DFT results

Calculations on full-Heusler NaLi2Sb (Fm-3m, cubic) with PBEsol0 yield a calculated minimum direct band gap of 3.547 eV.
With GGA-PBE, we obtain for an atomically thin sheet of CaH4ZnO4 (biaxially strained in plane by -0.5%) an effective mass of electrons of 0.62 m0.
Calculations on AuY6Ca (P-6m2, hexagonal) with r²SCAN yield a cell volume per atom of 30.3 Å³ per atom.
In experiments on unstrained CsI (Pm-3m), the band gap is 6.2 eV. With HSE06@PBE, we obtain for CsCl-type caesium iodide (Pm-3m, cubic) ((110) in-plane biaxial strain of -2.4%) a calculated minimum direct band gap of 4.686 eV.
With r²SCAN, we obtain for zinc-blende hafnium(III) nitride (under 5 GPa pressure) an electronic DOS in a window of about ±0.2 eV centered on the Fermi energy of 0.286 states/eV per atom.
With HSE06, we obtain for VMoS4 (P-6m2, hexagonal) a largest atomic spin magnetic moment of 0.988 μ_B.
With GGA-PBEsol, we obtain for MoTi3Si3Ge (Pmm2, orthorhombic) ((001) in-plane biaxial strain of -2.4%) a cell volume per atom of 14.2 Å³ per atom.
Experimentally, Os2YSi2 (I4/mmm) has a = 4.135 Å (diffraction). With GGA-PBE, we obtain for Os2YSi2 (I4/mmm, tetragonal) a density ρ of 10.34 g/cm^3, an average nearest-neighbour interatomic distance of 2.560 Å, a lattice constant a of 4.172 Å, a c lattice constant of 9.698 Å and a ⟨d⟩ from the Y site to its 18 NNs of 3.245 Å.